{"formula": "ThRhSb", "sg": "F-43m", "xc": "r2SCAN meta-GGA", "theoretical Eg (direct) [eV]": 1.295}
{"formula": "RbKPb2As2", "sg": "P3m1, No. 156", "xc": "r2SCAN+SOC", "formation energy [eV/atom]": -0.46}
{"formula": "Ca2RuCoSn4", "sg": "Amm2", "case": "+1.5% biaxial strain in the (001) plane", "xc": "DFT (PBEsol)", "atomic volume [Å³/atom]": 21.6}
{"formula": "Ag2Sb2MnSe6", "sg": "C2/m, No. 12", "xc": "PBEsol+DMFT", "largest long-lived d-shell local moment in the paramagnetic state [μ_B]": 4.357, "maximum instantaneous local moment of a d shell [μ_B]": 4.418}
{"formula": "Cs2NiBrCl5", "sg": "I4mm", "case": "-1.2% biaxial strain in the (001) plane", "xc": "HSE06 hybrid DFT", "remark": "doubtful", "hole conductivity effective mass (directional harmonic mean) [mₑ]": 1.816}
{"formula": "Zr2SnS6", "sg": "P-3m1, No. 164", "xc": "rev-vdW-DF2", "hole conductivity effective mass (directional harmonic mean) [mₑ]": 0.733}
{"formula": "FeSnPb", "sg": "Ima2, No. 46", "case": "antiferromagnetic order between adjacent (110) planes", "xc": "HSE06 hybrid DFT", "remark": "doubtful: the cell isn't fully relaxed", "net spin moment [Bohr magnetons per atom]": 0.00}
{"formula": "WFe6Ir", "sg": "P4/mmm, No. 123", "xc": "WC", "N(E) within ~0.2 eV of EF [states/eV per atom]": 0.981, "degree of spin polarisation around EF [%]": -10.55, "maximum local spin moment [μ_B]": 2.551, "spin-orbit-induced magnetic anisotropy energy (positive for an easy axis) [meV/atom]": -0.660, "E_MCA/V (easy axis positive) [MJ/m³]": -8.806, "orbital magnetic moment of the most magnetic element [μ_B]": 0.080}
{"formula": "Sr2ZnO3", "sg": "P-3m1, No. 164", "xc": "WC", "conduction-band effective mass [mₑ]": 0.32}
{"formula": "CSe2", "sg": "P-3m1, No. 164", "xc": "BEEF-vdW", "atomic volume [Å³/atom]": 17.8}
{"formula": "orthorhombic PdSi", "case": "at p = 3 GPa", "experiment": "PdSi (MnP type, Pnma) at ambient pressure: density = 7.62 g/cm³ (X-ray density); PdSi (Pnma): a = 5.617, b = 3.391, c = 6.153 Å (diffraction, on the paper's own axes)", "xc": "r2SCAN meta-GGA", "lattice constant a [Å]": 5.544, "cell length b [Å]": 3.438, "lattice parameter c [Å]": 6.101, "density ρ [g/cm^3]": 7.682, "average nearest-neighbor distance [Å]": 2.429, "smallest first-neighbour distance of palladium [Å]": 2.429}
{"formula": "Sn3O4", "sg": "P21/c", "xc": "N12-SX", "theoretical Eg (direct) [eV]": 2.861}
{"formula": "CrIr3", "sg": "P63/mmc, No. 194", "case": "ε = +2.25% along [0001], all other strain components zero", "xc": "MVS", "N(E) within ~0.2 eV of EF [states/eV per atom]": 0.833, "degree of spin polarisation around EF [%]": 26.63, "maximum local spin moment [μ_B]": 2.512}
{"formula": "Nb2CSe2", "sg": "R-3m, No. 166", "xc": "rev-vdW-DF2", "atomic volume [Å³/atom]": 17.3}
{"formula": "SnO2", "sg": "Ama2, No. 40", "xc": "mBJ", "median optical excitation energy [eV]": 10.49}
{"formula": "Rh3Co4Ni", "sg": "Pm, No. 6", "xc": "DFT (PBEsol)", "lattice constant a [Å]": 5.141, "cell length b [Å]": 2.587, "lattice parameter c [Å]": 7.105, "density ρ [g/cm^3]": 10.60, "average nearest-neighbor distance [Å]": 2.461, "angle between the a and c axes of the conventional cell [deg]": 90.09}
{"formula": "Sc4C3", "sg": "I-43d, No. 220", "case": "-2.4% (110) biaxial strain", "xc": "DFT (PBEsol)", "E_strain [meV/atom]": 12.51, "⟨σ∥⟩ (tension positive) [GPa]": -6.591}
{"formula": "HfSnSSe3", "sg": "Cm", "xc": "rev-vdW-DF2", "atomic volume [Å³/atom]": 25.2}
{"formula": "1T-HfSe2", "sg": "P-3m1", "case": "+1.5% uniaxial strain along [1-100]", "xc": "HSE06+D3", "atomic volume [Å³/atom]": 25.8}
{"formula": "GeSnSTe", "sg": "R3m, No. 160", "xc": "r2SCAN meta-GGA", "remark": "doubtful", "hole conductivity effective mass (directional harmonic mean) [mₑ]": 0.376}
{"formula": "AuAg6", "sg": "R-3m, No. 166", "xc": "OFR2", "atomic volume [Å³/atom]": 17.0}
{"formula": "2H-CdI2", "experiment": "band gap = 3.48 eV (an indirect gap, at 77 K, by optical absorption, on a single crystal)", "xc": "GLLB-SC", "theoretical bandgap energy [eV]": 3.60}
{"formula": "C14H14Cl2N2OZn", "sg": "P-1, No. 2", "case": "at p = 2 GPa", "xc": "r2SCAN+D3(BJ)", "d_max from O to its first coordination shell [Å]": 1.435, "change in cell volume [%]": -11.21}
{"formula": "Y3GeC", "sg": "Pm-3m, No. 221", "xc": "PET-OMat-S (machine-learned potential)", "shear modulus (VRH average) [GPa]": 62.86, "aggregate Young's modulus Y (VRH) [GPa]": 149.9, "C11 [GPa]": 191.7, "C12 [GPa]": 26.01, "C44 [GPa]": 52.20, "Poisson's ratio (Voigt–Reuss–Hill average)": 0.193}
{"formula": "ScTiZr6", "sg": "P-6m2", "xc": "DFT (PBEsol)", "atomic volume [Å³/atom]": 21.7}
{"formula": "B1 NbC", "case": "+1.12% shear deformation between [110] and [001]", "xc": "DFT (PBEsol)", "remark": "doubtful: the differences between the cells may be largely numerical noise or rounding", "N(E) within ~0.2 eV of EF [states/eV per atom]": 0.359, "avg. Fermi velocity vF [10⁵ m/s]": 8.161}
{"formula": "Li2CaAg2As2", "sg": "R-3m, No. 166", "xc": "r2SCAN meta-GGA", "N(E) within ~0.2 eV of EF [states/eV per atom]": 0.071}
{"formula": "GdZn2Ge2", "sg": "I4/mmm, No. 139", "xc": "PET-OMat-S (machine-learned potential)", "formation energy [eV/atom]": -0.38}
{"formula": "Ca2Eu2Ni3B5", "sg": "C2/m, No. 12", "xc": "PBE+U", "maximum local spin moment [μ_B]": 6.660}
{"formula": "C8H10", "sg": "Pbca, No. 61", "case": "-3% (100) biaxial strain", "xc": "HSEsol", "theoretical Eg (direct) [eV]": 7.041}
{"formula": "SrMg2Hg6", "sg": "Immm, No. 71", "xc": "SOGGA", "remark": "doubtful: it includes the strain energy of another functional's geometry", "formation energy [eV/atom]": -0.31}
{"formula": "C3H9ClPb", "sg": "P21/m, No. 11", "case": "at p = 4 GPa", "xc": "r2SCAN+D3(BJ)", "theoretical bandgap energy [eV]": 4.26}